Calculated properties

- rhombohedral CdHgSTe (R3m), -2% biaxial strain in the (0001) plane: PET-OMat-S (machine-learned potential) volume 30.8 Å3/atom
- tetragonal AgCu2Ga (P4/mmm): r²SCAN volume 13.8 Å3/atom
- monoclinic Co2FeGe4 (C2/m), +2.4% biaxial strain in the (001) plane: MACE-MPA-0 (machine-learned potential) volume 15.3 Å3/atom
- tetragonal CuPt5P (P4/mmm): GGA-PBEsol volume 14.6 Å3/atom
- cubic perovskite SnSrO3: SG4 volume 13.4 Å3/atom [experimental value: SnSrO3 (Pnma): volume = 13.13 Å³/atom (diffraction)]
- monoclinic GaYAg2GeO6 (C2), at 6 GPa: HSE volume 13.2 Å3/atom
- hexagonal Nb2Mg4O9 (P63/m): GGA-PBEsol volume 11.1 Å3/atom [experimental value: Nb2Mg4O9 (P-3c1): volume = 10.79 Å³/atom (diffraction)]
- monoclinic Mg2SSe (C2/c): r²SCAN volume 18.9 Å3/atom
- cubic SF6 (Im-3m), at 6 GPa: r2SCAN+D3(BJ) volume 11.1 Å3/atom [experimental value: SF6 (C2/m) at ambient pressure: volume = 12.64 Å³/atom (diffraction)]
- trigonal Lu2YLa3O9 (P3m1), +1.5% uniaxial strain along [0001]: HSE volume 14.8 Å3/atom
- orthorhombic AuLa (Pnma): GGA-PBEsol volume 26.4 Å3/atom
- trigonal Ru2PbS6 (P-31m), at 4 GPa: GGA-PBEsol volume 17.6 Å3/atom
- Al4N2AsSb (Pmm2), +2% biaxial strain in the (100) plane: r²SCAN (remark: doubtful: the k-mesh, or the interpolation on it, may be too coarse) volume 16.6 Å3/atom
- tetragonal AlVSrS4 (P4/nbm): GGA-PBEsol volume 22.9 Å3/atom
- orthorhombic Ru2SrGeAs (Fmm2), I4mm order: PET-OMAD-S (machine-learned potential) volume 18.7 Å3/atom
- orthorhombic SnZn2SiAs4 (Ama2): r²SCAN volume 23.5 Å3/atom
- B20 FeSi, at 8 GPa: r²SCAN volume 10.4 Å3/atom
- rhombohedral CuPdLa2O6 (R-3), +1% biaxial strain in the (0001) plane: GGA-PBEsol volume 12.2 Å3/atom
- orthorhombic CuPdRhZr (Pmmm): OFR2 volume 14.9 Å3/atom
- tetragonal Ru9CrV2 (P4/mmm): HSE volume 13.1 Å3/atom
- C10H2Cl2O2S2 (C2/c): r2SCAN+D3(BJ) volume 13.9 Å3/atom
- hexagonal Co6TiGe6 (P6/mmm), -1.5% uniaxial strain along [0001]: r²SCAN volume 12.5 Å3/atom
- trigonal In2Ga3SbN3As3 (P31m): GGA-PBEsol volume 18.5 Å3/atom
- rhombohedral V2Nb2Ti3N7 (R3m), +2.25% biaxial strain in the (0001) plane: PET-MAD-S 1.6 (machine-learned potential) volume 9.8 Å3/atom